Calculated properties

Within r²SCAN+rVV10, Ba5Zr5Ge2S19 [C2/m, No. 12] is found to have an energy of formation of -1.80 eV per atom.

LiLuPt2 [Fm-3m, No. 225] was studied in r2SCAN meta-GGA, where its energy of formation equals -1.00 eV per atom.

Within a fit to the RPA's screening (on r²SCAN's bands), K3InP2 [Ibam] is found to have an inverse range of the screening of 1.10 Å⁻¹.

Within r2SCAN meta-GGA, SrAg2Ge2 [I4/mmm] is found to have a resistivity at 300 K of a square wire 8 nm wide in r2SCAN of 22.4 μΩ cm.

Within r²SCAN with the coupling to phonons, YScB4C4 [P4/m, No. 83] is found to have a Sommerfeld coefficient γ in r2SCAN of 6.77 mJ/(mol K²).

Within Boltzmann equation in PET-MAD, on a structure that the potential relaxed and DFT didn't, Rb2LiCl3 [Pnma, No. 62] (temperature: 300) is found to have a mean lattice thermal conductivity at 300 K by the Boltzmann equation in a learned potential of 0.68 W/(m K), a lattice thermal conductivity in its best direction at 300 K by the Boltzmann equation in a learned potential of 0.85 W/(m K), a lattice thermal conductivity in its worst direction at 300 K by the Boltzmann equation in a learned potential of 0.54 W/(m K), a ratio of the best direction's lattice thermal conductivity to the worst's at 300 K by the Boltzmann equation in a learned potential of 1.57, a mean lattice thermal conductivity with one isotope of each element at 300 K by the Boltzmann equation in a learned potential of 0.69 W/(m K) and a mean width of the phonons, as a share of their frequency, at 300 K by the Boltzmann equation in a learned potential of 5.2 %.

Within DFT (PBEsol), Ca2Mg2Cd7 [Ibam, No. 72] is found to have a net moment of 0.00 μB per atom.

Ta9O21(PO4) [P4/n] was studied in r²SCAN, of the electrons alone, at long wavelengths, where its refractive index equals 2.114 and its birefringence equals 0.031.

orthorhombic CsPbCl3 [Pnma, No. 62] was studied in r2SCAN meta-GGA, where its volume equals 35.6 Å³ per atom. As measured, CsPbCl3 (Pm-3m) has a volume of 35.22 Å³/atom (diffraction).

beta-BiI [C2/m] (temperature: 600, bands: hse06, doping: 20) was studied in Boltzmann transport at a constant relaxation time (r²SCAN's bands fitted to HSE06's, without spin-orbit coupling), where its Seebeck coefficient with 10²⁰ electrons per cm³ at 600 K from the bands alone equals -89 μV/K, its conductivity mass with 10²⁰ electrons per cm³ at 600 K equals 0.31 mₑ, its complexity factor with 10²⁰ electrons per cm³ at 600 K equals 1.1, its peak power factor with electrons at 600 K for 10 fs equals 9.1 μW/(cm K²), its peak power factor with electrons at 600 K for 10 fs along the best axis equals 19.2 μW/(cm K²) and its ratio of the best axis's peak power factor with electrons at 600 K to the worst axis's at that doping equals 35.6.

Within DFT (PBEsol), Sr2ScTaO6 [P21/c, No. 14] is found to have an electronic permittivity of 4.72, a lowest optical vibration at Γ of 84 cm⁻¹, a highest vibration at Γ, with the longitudinal shift of 816 cm⁻¹ and a mean frequency of the polar vibrations of 175 cm⁻¹.

SrGa2P2 [P63/mmc, No. 194] was studied in HSE06 hybrid DFT, where its computed least direct gap equals 1.20 eV.

Re8RuAl2Si3 [P4/mmm, No. 123] was studied in time-dependent r²SCAN, where its main peak of electron energy loss by TDDFT equals 26.0 eV.

RhBe3 [Pmmn, No. 59] was studied in DFT (PBEsol), where its density equals 5.85 g/cm³ and its states at Fermi level equals 0.31 per eV per atom.

K3AgBr4 [Pm-3m, No. 221] was studied in optB86b-vdW, where its net moment equals 0.00 μB per atom.

Within r²SCAN, for the best-conducting or the mean polarisation, Pd2Sb [P63/mmc, No. 194] is found to have an energy of the lowest plasmon for the best-conducting or the mean polarisation of 14.27 eV.

Be(BF4)F [Cc, No. 9] was studied in r²SCAN+rVV10, where its volume equals 10.8 Å³ per atom.

δ-VN was studied in r2SCAN meta-GGA, where its net moment equals 0.00 μB per atom.

CsAlO2 [Fd-3m, No. 227] was studied in r²SCAN, of the electrons alone, at long wavelengths, where its refractive index equals 1.753 and its birefringence equals 0.000.

LaPdGe [I41md] was studied in r2SCAN meta-GGA, where its volume equals 23.2 Å³ per atom.

Within anisotropic Eliashberg theory in PBEsol, HfReTc [Imma] is found to have a superconducting temperature by anisotropic Eliashberg theory of 14.6 K.

CuZnSb [F-43m] was studied in isotropic Eliashberg theory in r²SCAN, where its superconducting temperature by isotropic Eliashberg theory equals 0.3 K.

Within r²SCAN+rVV10, Ca2PtGe3 [P6/mmm, No. 191] is found to have a highest plasma frequency of any direction of 3.86 eV and a difference between the highest and the lowest plasma frequency of 1.04 eV.

Within r2SCAN meta-GGA, YZnGaO4 [R3m, No. 160] is found to have an energy of formation of -2.58 eV per atom.